Computed values

With r2SCAN, we obtain for MgZnSi2O6 (space group Pmc21) (on the lattice of MgZnGe2O6) a computed energy band gap of 3.55 eV.
Calculations on Li2AgHF2 (space group P-3m1) (+3% biaxial strain in the (0001) plane) with PBEsol yield a computed energy band gap of 0.00 eV.
With LDA, we obtain for ordered CdS0.6Se0.2Te0.2 (space group Imm2, No. 44) a computed energy band gap of 0.36 eV.
With HSE06@PBE, we obtain for ZrO2 (space group P42/nmc) (+2% biaxial strain in the (001) plane, other dimensions held) a computed energy band gap of 5.71 eV. When unstrained ZrO2 (tetragonal, P42/nmc) is measured, the band gap is 5.8 eV.
Calculations on WMoS3Se (space group P3m1) with GW (G0W0 from PBE) yield a computed energy band gap of 1.22 eV.
With HSE06@PBE, we obtain for SnSi7C8 (space group P3m1) (+3% uniaxial strain along [11-20], other dimensions held) a computed energy band gap of 1.35 eV.
With HSE06@PBE, we obtain for Sn3GeO8 (space group C2/m) (+1.5% biaxial strain in the (001) plane) a computed energy band gap of 2.50 eV.
With LDA, we obtain for 2H-InCuO2 (space group P6_3/mmc, No. 194) (biaxially strained by +1.6% in the (11-20) plane) (remark: doubtful: the gap is so narrow that the bands may be crossed or inverted) a computed energy band gap of 0.07 eV.
Calculations on bixbyite In2O3 (space group Ia-3) with HSE06@PBE yield a computed energy band gap of 2.28 eV. Experimentally, it has a band gap of 2.6 eV (cubic, indirect, forbidden).
Calculations on AlScO3 (space group R3c, No. 161) (biaxially strained by +1.5% in the (0001) plane) with HSEsol yield a computed energy band gap of 6.44 eV.
With HSE06@PBE, we obtain for ZrSSe (space group C2/m, No. 12) (uniaxial [010] strain of -0.75%) a computed energy band gap of 1.19 eV. Experiment gives unstrained ZrSSe (alloy, P-3m1) a band gap of 1.32 eV (optical absorption).
Calculations on CrHf3N4 (space group Pm-3m, No. 221) (at the lattice parameters of Hf3TiN4) with PBE yield a computed energy band gap of 0.00 eV.